Computed values

| crystal | space group | case | method | remark | result | expt. |
|---|---|---|---|---|---|---|
| Hg2Zn3S3Te2 | Cm | - | r²SCAN | - | volume 25.3 Å³ per atom | - |
| TaPt6Ga | P4/mmm | - | rMS-RPBEl | - | density of states within about 0.4 eV of the Fermi level 0.318 states/eV per atom | - |
| CaAgGa4 | C2/m | - | r2SCAN+D3(BJ)-ATM | - | energy of formation -0.27 eV per atom | - |
| Ag2ZnSiTe4 | I-42m, tetragonal | V_{Te}^{×} defect, 32-atom simulation cell, with respect to the elemental phases | r²SCAN | - | defect formation energy 2.11 eV | - |
| Li2NbF6 | P-31m, trigonal | (10-10) facet, 12.8 Å thick film | GGA-PBEsol | - | work function 2.85 eV | - |
| In5AlN2As4 | P3m1, trigonal | - | MS0 | - | density of states within about 0.4 eV of the Fermi level 0.081 states/eV per atom | - |
| Ga5AlP3Sb3 | Pmm2, orthorhombic | V_{P}^{×} defect (site 2 of 3), 24-atom simulation cell, with respect to the elemental phases | r²SCAN | - | defect formation energy 3.38 eV | - |
| TaCo2Al | Fm-3m, cubic | - | HISS | - | density of states within about 0.2 eV of the Fermi level 0.225 states/eV per atom; spin polarisation near the Fermi level 5.80 %; largest spin moment on one atom 1.439 μB | ordered moment = 0.75 μB (for Co) |
| Sc4Rh2PtGa | R-3m, rhombohedral | V_{Sc}^{×} defect (14-fold site), 32-atom simulation cell, with respect to the elemental phases | HSE | doubtful: it includes the strain energy of another functional's geometry | defect formation energy 1.73 eV | - |
| LaIrSb | P-62m, hexagonal | - | optB88-vdW | - | density of states within about 0.2 eV of the Fermi level 0.605 states/eV per atom | - |
| Pt5ZnAs | P4/mmm | Al substituting for As, 1 in 4 | r²SCAN | - | density of states within about 0.4 eV of the Fermi level 0.531 states/eV per atom | - |
| La5RuSn2 | Pbam, orthorhombic | (010) facet, 18.7 Å thick film | r²SCAN | - | surface energy 0.86 J/m² | - |
| La8CuSn2 | P-1, triclinic | (010) facet, 12.9 Å thick film | HSE | - | work function 3.19 eV | - |
| Sc2RuCo | Fm-3m | (110) surface, 11.0 Å film | HSE12s | - | work function 3.77 eV | - |
| Fe2Pd9Ni | P4/mmm | neutral Fe vacancy, 48-atom cell, from the pure elements | r²SCAN | - | defect formation energy 1.67 eV | - |
| CuSn2GaO4 | C2/m, monoclinic | - | HSE | - | theoretical widest gap near the Fermi level 1.584 eV; theoretical gap between filled and empty levels 1.584 eV | - |
| VMo2 | I4/mmm, tetragonal | (001) facet, 4.6 Å thick film | r2SCAN+SOC | - | work function 3.92 eV | - |
| Ca2Pt3AuGe4 | C222, orthorhombic | As_{Ge} defect (site 1 of 3), sublattice concentration 1/12 | PET-MAD-S 1.6 (machine-learned potential) | - | substitution energy -0.08 eV | - |
| ErCo2Si2 | I4/mmm, tetragonal | Al_{Si} defect, Al doping level: 25% | HSE03 | - | density of states within about 0.4 eV of the Fermi level 0.286 states/eV per atom; spin polarisation near the Fermi level -0.19 %; net spin moment of the cell 6.058 μB; largest spin moment on one atom 3.030 μB | - |
| Mn5B3 | Fmmm, orthorhombic | V_{B}^{×} defect (10-fold site), supercell of 32 atoms | BEEF-vdW | - | density of states within about 0.4 eV of the Fermi level 0.864 states/eV per atom; spin polarisation near the Fermi level 40.92 %; net spin moment of the cell 28.41 μB; largest spin moment on one atom 1.681 μB | - |
| HfSn2S6 | C2/m, monoclinic | - | rev-vdW-DF2 | - | median energy of the optical transitions 4.600 eV | - |
| K2CaSn2S4 | C2/m, monoclinic | (010) facet, 4.0 Å thick film | HSE | - | mean distance to the nearest neighbour 2.593 Å; distance between the film's outermost nuclei 4.484 Å; shortest distance between two atoms 2.406 Å | - |
| La2Pt3InGa4 | P-4m2, tetragonal | Ga_{La}^{×} defect, supercell of 30 atoms | GGA-PBEsol | - | density of states within about 0.4 eV of the Fermi level 0.537 states/eV per atom | - |
| MgHf2Ni4Al | P-3m1, trigonal | (11-20) facet, 10.3 Å thick film | r²SCAN | - | mean distance to the nearest neighbour 2.491 Å; distance between the film's outermost nuclei 8.908 Å; shortest distance between two atoms 2.426 Å | - |
| Mg3Y2 | P4/mmm | - | GGA-PBEsol | - | lowest optical phonon at the zone centre (negative if imaginary) 54.49 cm⁻¹ | - |
| MnFeAu4Pd3 | Cm | - | BLYP | doubtful: it includes the strain energy of another functional's geometry | energy of mixing from Mn2Au4Pd3 and Fe2Au4Pd3 in the C2/m structure -0.651 meV/atom | - |
| NbPd14Ag | P4/mmm | Fe substituting for Pd (site 1 of 5), 1 in 28 | r²SCAN | - | density of states within about 0.4 eV of the Fermi level 0.911 states/eV per atom; spin polarisation near the Fermi level -8.97 %; net spin moment of the cell 5.128 μB; largest spin moment on one atom 3.657 μB | - |
| Hf2FeIr | P4/mmm, tetragonal | V_{Fe}^{×} defect, 32-atom simulation cell, with respect to the elemental phases | MS-PBEl | doubtful: it includes the strain energy of another functional's geometry | defect formation energy 1.17 eV | - |
| Na2AgTlCl6 | R3, rhombohedral | Cd_{Tl} defect, sublattice concentration 1/4 | r²SCAN | doubtful | net spin moment of the cell 0.250 μB; largest spin moment on one atom 0.037 μB | - |
| Fe5Al2 | R-3m, rhombohedral | (10-11) facet, 10.2 Å thick film | HSE | - | theoretical band gap 0.00 eV | - |
| ZrTi2V6Mn3 | Immm, orthorhombic | - | r²SCAN | - | theoretical band gap 0.00 eV | - |
| FePt4Zn | P4/mmm, tetragonal | (101) facet, 10.6 Å thick film | GGA-PBEsol | - | net moment 0.63 μB per atom | - |